First-principles data

## Sn₉Pb₃O₁₆ (space group C222)
PW91 results
calculated band gap Eg: 0.29 eV

## HgCdSeTe (space group Amm2)
PBEsol results
electronic DOS in a window of about ±0.2 eV centered on the Fermi energy: 0.241 states/eV per atom
mean magnitude of the group velocity on the Fermi surface: 7.127 10⁵ m/s

## Ta₇Fe₆B₂C₆ (space group P6/m)
PBE results
calculated k-mesh bandgap (can be wider than the actual bandgap, values under 0.1 eV given as 0): 0.00 eV

## GeSiO₄ (space group I4̄), -1% biaxial strain in the (001) plane
PBEsol results
cell volume per atom: 15.2 Å³/atom

## Na₄AsBr (space group I4/mmm), -3% biaxial strain in the (001) plane, other dimensions held
vdW-DF-C09 results
ΔE vs. the undeformed cell: 7.467 meV/atom
half-trace of the in-plane stress tensor (compression negative): -1.510 GPa

## wurtzite InP (space group P63mc)
HSE06 results
calculated band gap Eg: 1.28 eV
lab value: InP (P63mc): band gap 1.42 eV (nanostructure, 300 K, photoluminescence)

## Ru₄Pd (space group P3̄m1)
PET-OMat-S (machine-learned potential) results
GH: 128.3 GPa
E_Hill: 330.4 GPa
elastic stiffness coefficient c11: 472.2 GPa
elastic stiffness coefficient c12: 166.9 GPa
elastic stiffness coefficient c13: 143.3 GPa
elastic stiffness coefficient c33: 482.5 GPa

## In₆Sn (space group C2/m), +1.5% biaxial strain in the (001) plane
PBEsol results
cell parameter a: 22.85 angstrom
cell length b: 5.037 angstrom
unit-cell edge length c: 3.226 angstrom
density: 7.356 g/cc
average nearest-neighbor distance: 3.200 angstrom
shortest Sn–neighbor distance in the first coordination shell: 3.226 angstrom

## cubic AgNbO₃, on the lattice of NaNbO3
r2SCAN results
electron band mass: 0.41 mₑ

## Ba₂HfPbO₆ (space group P4/mmm)
PBE results
remark: without LO-TO splitting
highest phonon wavenumber at q = 0 (without LO–TO splitting): 666 1/cm

## CaF2-type NiSi₂
PBE results
elastic stiffness coefficient c44: 69.46 GPa

## IrCo (space group R3̄m), +1.2% uniaxial strain along [0001]
MACE-MPA-0 (machine-learned potential) results
ΔE vs. the undeformed cell: 2.324 meV/atom
uniaxial normal stress (compression negative): 4.713 GPa

## In3Al2BN6 (space group P3m1)
PBE results
cell volume per atom: 12.5 Å³/atom

## tetragonal WO₃ (space group P4/nmm), +1.5% biaxial strain in the (001) plane, other dimensions held
PBEsol results
lowest Γ-point phonon frequency excluding acoustic modes (imaginary reported as negative): -230.5 1/cm

## BaSrZr₂O₆ (space group Amm2)
PBEsol results
calculated band gap Eg: 3.23 eV

## Ga₃V₃N₈ (space group P6̄)
SevenNet-0 (machine-learned potential) results
cell volume per atom: 13.5 Å³/atom

## MoWS4, sheet, +4.5% uniaxial strain in its plane, at right angles to a shortest lattice vector
GFN1-xTB (tight binding) results
electron band mass: 0.46 mₑ

## SiO2 (space group C2)
GLLB-SC results
electron band mass: 0.64 mₑ
lab value: SiO2 (amorphous): electron mass 0.5 m_e (film, tunnelling effective mass, thermally grown thin oxide, Fowler-Nordheim tunnelling)

## CuAlTe₂ (space group P3m1), -2% biaxial strain in the (0001) plane
PBEsol results
ε⊥ (normal to the (0001) plane): 1.234 %

## SnGeO₄ (space group Cmmm), +1.5% biaxial strain in the (001) plane
PBEsol results
longest center-to-vertex distance in the O coordination polyhedron: 2.116 angstrom
ε⊥ (normal to the (001) plane): -0.986 %

## ZrSe₃ (space group P2₁/m), +1.5% uniaxial strain along [100]
r²SCAN+D3(BJ) results
calculated min. direct gap: 0.928 eV

## CaTiFe4 (space group F-43m), on the lattice of CaZrFe4
rev-vdW-DF2 results
remark: doubtful
electronic DOS in a window of about ±0.2 eV centered on the Fermi energy: 0.770 states/eV per atom
spin polarisation in the vicinity of the Fermi level: 19.49 %
highest spin moment of any atom: 1.794 Bohr magnetons

## YBaCuFeO5 (space group P4mm), -1.5% biaxial strain in the (001) plane
LDA results
remark: doubtful
spin polarisation in the vicinity of the Fermi level: -22.31 %

## K2NiF4-type Sr₂RuO₄, +1% uniaxial strain along [100]
PBE results
unit-cell edge length c: 12.90 angstrom
density: 5.784 g/cc
average nearest-neighbor distance: 2.131 angstrom
shortest Sr–neighbor distance in the first coordination shell: 2.451 angstrom
longest center-to-vertex distance in the Sr coordination polyhedron: 2.759 angstrom
strain averaged over the two transverse directions: -0.315 %
lab value: unstrained Sr2RuO4 (K2NiF4 type, I4/mmm): a = 3.87, c = 12.74 Å, density 5.911 g/cm³